Computed values

AuGaSSe in R3m, on the lattice of AuSbSSe by PBE+D3(BJ) => density of states within about 0.2 eV of the Fermi level 0.372 states/eV per atom, mean Fermi velocity 4.451 10⁵ m/s
CdFeNa2As2 in P-4m2, spin-unpolarized by DFT (PBE) => calculated band gap 0.0 eV
silicon diphosphate in P6_3/m, relaxed from P63 by DFT (PBEsol) => calculated band gap 6.0 eV
GaInS2, free-standing 2D crystal, under an in-plane biaxial strain of +0.5% by DFT (r2SCAN) (remark: doubtful) => ionization potential 6.7 eV
bcc elemental iron in Im-3m, biaxial ε∥ = -1.5%, (001) plane by DFT (PBE) => net magnetic moment 2.2 μB per atom [experiment: unstrained Fe (Im-3m): saturation moment per atom 2.22 μB (bulk)]
AlGa2YN4 in Pm by DFT (PBE) => calculated band gap 1.3 eV
rhombohedral graphite (carbon) in R-3m, biaxial ε∥ = +2%, (0001) plane by DFT-LDA => lowest optical phonon at the zone centre (negative if imaginary) 881.4 cm⁻¹
zinc-blende SiGe, biaxial ε∥ = +2.4%, (110) plane by PBE+rVV10L => volume 23 Å³ per atom
GaMnY in P4/nmm by PET-OMat-S (machine-learned potential) => formation energy -0.3 eV per atom
NiCo7Fe2 in P3m1, biaxial ε∥ = +4.5%, (0001) plane by PW91 => density of states within about 0.2 eV of the Fermi level 1.204 states/eV per atom, spin polarisation near the Fermi level -71.23 %, largest spin moment on one atom 2.603 μB
Mg3PAs in Cmme, biaxial ε∥ = -2%, (100) plane by DFT (PBEsol) => energy relative to the unstrained cell 7.027 meV/atom, mean in-plane stress, positive in tension -2.554 GPa
AlB5N6 in Cm by DFT-LDA => mean electron effective mass 0.57 electron masses
Co2Ag2AlAs in P3m1 by DFT (PBE) => lattice constant a 4.047 Å, lattice constant c 6.518 Å, density 7.822 g/cm³, mean distance to the nearest neighbour 2.439 Å, shortest distance from Al to its first shell of neighbours 2.343 Å, longest distance from Al to its first shell of neighbours 2.343 Å
RbSbF6 in R-3, +1.2% biaxial strain in the (10-10) plane by DFT (PBEsol) => volume 17 Å³ per atom
14H-carborundum by DFT (PBEsol) => calculated smallest direct gap 2.800 eV [experiment: SiC (cubic, F-43m): smallest direct gap 6.0 eV (300 K)]
ZnAl13Co2 in Amm2 by DFT (PBE) => density 3.600 g/cm³, mean distance to the nearest neighbour 2.579 Å, lattice constant a 8.980 Å, lattice constant b 5.331 Å, lattice constant c 10.29 Å, mean distance from the Zn site to its 12 nearest neighbours 2.851 Å
Al3Ga2InN6 in Cm, +0.5% [001] uniaxial strain by HSE06@PBE => calculated band gap 3.2 eV
ZrWMo4N6 in P3m1, -1.2% uniaxial strain along [1-100] by DFT (PBEsol) => lattice constant a 2.841 Å, lattice constant c 17.20 Å, density 10.19 g/cm³, mean distance to the nearest neighbour 2.157 Å, shortest distance from Mo to its first shell of neighbours 2.131 Å, longest distance from Mo to its first shell of neighbours 2.200 Å
alpha-aluminium by DFT (PBE) => bulk modulus 78 GPa [experiment: bulk modulus 70 GPa (approximate)]
zircon-type ScPO4 in I41/amd, +1.5% uniaxial strain along [110] by DFT (PBEsol) => volume 11 Å³ per atom [experiment: unstrained ScPO4 (I41/amd): volume 10.43 Å³/atom (diffraction)]
YScGaN3 in Cmmm by DFT-LDA => volume 12 Å³ per atom
AlB2N3 in Imm2, sheared by +2.25% between the [010] and [001] axes by WC => mean electron effective mass 0.40 electron masses
MnRb6O4 in P6_3mc by PBE+U => formation energy -1.3 eV per atom
SnGe3Te4 in R-3m by DFT (PBEsol) => elastic constant C44 62.06 GPa, Poisson's ratio (Hill average) 0.204, longitudinal speed of sound in a polycrystal 4.034 km/s, transverse speed of sound in a polycrystal 2.459 km/s, elastic Debye temperature 269.5 K [experiment: Ge0.75Sn0.25Te (alloy, R3m): longitudinal speed of sound 3 km/s (resonant ultrasound spectroscopy), transverse speed of sound 1.6 km/s (resonant ultrasound spectroscopy); SnGe3Te4 (alloy, R3m): Poisson's ratio 0.29 (resonant ultrasound spectroscopy at room temperature)]
Mo3TiSe4Te4 in P3m1, biaxial ε∥ = -1%, (0001) plane by PBE+D3(BJ) => lattice constant a 3.374 Å, lattice constant c 26.43 Å, density 7.408 g/cm³, mean distance to the nearest neighbour 2.606 Å, shortest distance from Se to its first shell of neighbours 2.502 Å, longest distance from Se to its first shell of neighbours 2.547 Å
Hf4ZrC4N in R3m by MACE-MPA-0 (machine-learned potential) => lowest optical phonon at the zone centre (negative if imaginary) 78.36 cm⁻¹
GaZn2CuSe4 in R3m, biaxial ε∥ = -1%, (0001) plane by DFT-LDA => calculated band gap 0.0 eV
FeNaKF4 in Fmm2 by PBEsol+U => net magnetic moment 0.0 μB per atom
V2LuK3O8 in P-3m1 by PBE+U => net magnetic moment 0.0 μB per atom
FeReO4 in C2/m by PBE+U => formation energy -1.9 eV per atom
MnCdO2 in R-3m, biaxial ε∥ = +1.2%, (0001) plane by DFT (PBEsol) => calculated band gap 0.0 eV
AlGa5As6 in Cm by GFN1-xTB (tight binding) => lowest optical phonon at the zone centre (negative if imaginary) 45.37 cm⁻¹